DFT results

Crystal	Symmetry	System	experimental value	Functional	Remark	Result
TlTaO3	P21/c	temperature: 300	-	DFT (r2SCAN)	-	lattice thermal conductivity along c at 300 K by the Boltzmann equation in r2SCAN 0.87 W/(m K)
hexagonal LaBeSi	P6_3/mmc, #194	-	-	DFT (r2SCAN)	-	bulk modulus 83 GPa
rhombohedral Li4Ag3Fe2Cr3O16	R3m, #160	-	-	r2SCAN+U	-	largest atomic moment 3.75 μB; magnetisation 0.04 T; size of the spin polarisation at Fermi level 100 %; lead of parallel spins over the best other order -140 meV per magnetic atom
orthorhombic AgGe2P3(001) surface	Cmc2_1, #36	-	-	DFT (r2SCAN)	may be polar	surface energy 0.59 J/m²
rhombohedral TiSnF6	R-3, #148	-	-	a learned potential, harmonic, on a structure that the potential relaxed and DFT didn't	-	lowest optical phonon at Γ (negative if imaginary) by a learned potential 27 cm⁻¹; highest phonon at Γ without the LO shift by a learned potential 622 cm⁻¹; lowest phonon among the waves that double the cell (negative if imaginary) by a learned potential -92 cm⁻¹; most imaginary phonon (negative, or 0 if there is none) by a learned potential -92 cm⁻¹; top of the phonon spectrum by a learned potential 708 cm⁻¹
K4Zn2Sn12Ge9	P42/mmc	-	-	DFT (r2SCAN)	-	shear modulus 26 GPa; Young's modulus 65 GPa
trigonal Ba3Pt	P-3m1, #164	-	-	r2SCAN+rVV10	-	net moment 0.02 μB per atom
tetragonal YZr2N3	P4/mmm, #123	-	-	DFT (r2SCAN)	-	shear modulus 150 GPa; Young's modulus 367 GPa
LiMgCdInTe4	I-4	-	-	hybrid DFT (HSE06)	-	calculated band gap 2.31 eV
rhombohedral MoTeSe	R3m, #160	-	-	optB88-vdW	-	energy of formation -0.43 eV per atom
tetragonal LiAl2AsSe2	I-4m2, #119	-	-	r2SCAN+rVV10	-	shear modulus 25 GPa; Young's modulus 65 GPa
tetragonal Sc5GeS4	I4/m, #87	-	-	DFT (r2SCAN)	-	energy of formation -1.91 eV per atom
tetragonal WRe(212) surface	P4/nmm, #129	-	-	DFT (PBEsol)	-	surface energy 3.48 J/m²
skutterudite EuFe4P12	-	-	-	DFT (r2SCAN)	-	largest atomic moment 6.61 μB; magnetisation 0.26 T; size of the spin polarisation at Fermi level 84 %
Mg14Ti7O12N9	P-3m1	-	-	DFT (r2SCAN)	-	energy of formation -2.46 eV per atom
tetragonal LaIr2BeSi	I4mm, #107	-	-	DFT (r2SCAN)	-	energy of formation -0.93 eV per atom
rhombohedral PbPoS3	R3c, #161	-	-	r2SCAN+rVV10	-	density 6.03 g/cm³; cohesive energy 3.20 eV/atom
langasite Ba3Fe3NbSi2O14	-	-	-	r2SCAN+U	-	volume 14.5 Å³ per atom
rhombohedral ZnB4P4	R-3m, #166	-	-	DFT (r2SCAN)	-	density 3.37 g/cm³; cohesive energy 4.71 eV/atom; states at Fermi level 0.184 per eV per atom
CuCo2AuO4	P-6m2	temperature: 300	-	r2SCAN+U	-	lattice thermal conductivity in its best direction at 300 K by the Boltzmann equation in r2SCAN+U 81.02 W/(m K); mean lattice thermal conductivity with one isotope of each element at 300 K by the Boltzmann equation in r2SCAN+U 66.51 W/(m K); share of the heat-carrying phonons' scattering that is by four-phonon collisions at 300 K by the Boltzmann equation in r2SCAN+U 7.4 %; free path beyond which half of the heat is carried at 300 K by the Boltzmann equation in r2SCAN+U 83.6 nm; lattice thermal conductivity along a at 300 K by the Boltzmann equation in r2SCAN+U 81.02 W/(m K); lattice thermal conductivity along b at 300 K by the Boltzmann equation in r2SCAN+U 81.02 W/(m K)
Ti2SnC MAX phase	-	spin-orbit: if heavy	-	the Boltzmann equation for a metal (r2SCAN, scaled by Ziman's formula, with PBEsol's spin-orbit correction)	-	phonon-limited resistivity at 77 K by Ziman's formula in r2SCAN, with any correction for spin-orbit coupling 1.44 μΩ cm
rhombohedral Cs2NaPd3IrTe6	R-3m, #166	temperature: 300, bands: hse06, carriers: holes, doping: 19	-	AMSET without the carriers' screening of phonons (r2SCAN's bands fitted to HSE06's, with spin-orbit coupling)	-	Seebeck coefficient with 10¹⁹ holes per cm³ at 300 K by AMSET 428 μV/K; peak power factor with holes at 300 K by AMSET 12.0 μW/(cm K²); peak power factor with holes at 300 K by AMSET along the best axis 13.6 μW/(cm K²); ratio of the best axis's peak power factor with holes at 300 K by AMSET to the worst axis's at that doping 1.5; peak figure of merit with holes at 300 K for an assumed lattice 0.32
rhombohedral MgHfO2	R3m, #160	-	-	hybrid DFT (HSE06)	-	complexity factor of the holes in HSE06 6.9; hole mass in HSE06, in the lightest direction 0.37 mₑ; assured complexity factor of the holes in HSE06 6.9; assured density-of-states mass of the holes in HSE06 2.01 mₑ
cubic MgPdBe4	F-43m, #216	-	-	DFT (r2SCAN)	-	energy of formation -0.33 eV per atom
monoclinic Pb3Cu8ZnO8	C2, #5	-	-	r2SCAN+U	-	energy of formation -0.87 eV per atom
rhombohedral CaBi3O6(11-20) surface	R-3, #148	-	-	DFT (r2SCAN)	-	surface energy 0.23 J/m²
orthorhombic CdV2O6	Cmce, #64	-	CdV2O6 (C2/m): volume = 12.01 Å³/atom (diffraction)	r2SCAN+D4	-	volume 13.8 Å³ per atom
hexagonal Hf3BeB5	P-62m, #189	spin-orbit: if heavy	-	the Boltzmann equation for a metal (on r2SCAN's electron-phonon coupling, with PBEsol's spin-orbit correction)	-	phonon-limited resistivity at 300 K 8.39 μΩ cm; phonon-limited resistivity at 300 K along the best direction in r2SCAN, with any correction for spin-orbit coupling 7.59 μΩ cm; ratio of the highest to the lowest resistivity by direction in r2SCAN, with any correction for spin-orbit coupling 1.40; mean free path of electrons at 300 K in r2SCAN, with any correction for spin-orbit coupling 19.0 nm; Drude lifetime of the electrons at 300 K in r2SCAN, with any correction for spin-orbit coupling 22.8 fs; resistivity at 300 K of a square wire 8 nm wide in r2SCAN, with any correction for spin-orbit coupling 23.2 μΩ cm
AlB2-type MgB2	P6/mmm, #191	-	superconducting temperature = 39 K (maximum Tc)	anisotropic Eliashberg theory in PBEsol	-	superconducting temperature by anisotropic Eliashberg theory 26.4 K
monoclinic BaAg9(201) surface	C2/m, #12	-	-	DFT (PBEsol)	-	surface energy 0.76 J/m²
AgScS2	Fd-3m	-	-	r2SCAN+rVV10	-	shear modulus 27 GPa; Young's modulus 74 GPa
rhombohedral MgCdI4(0001) surface	R-3m, #166	-	-	r2SCAN+rVV10	-	surface energy 0.10 J/m²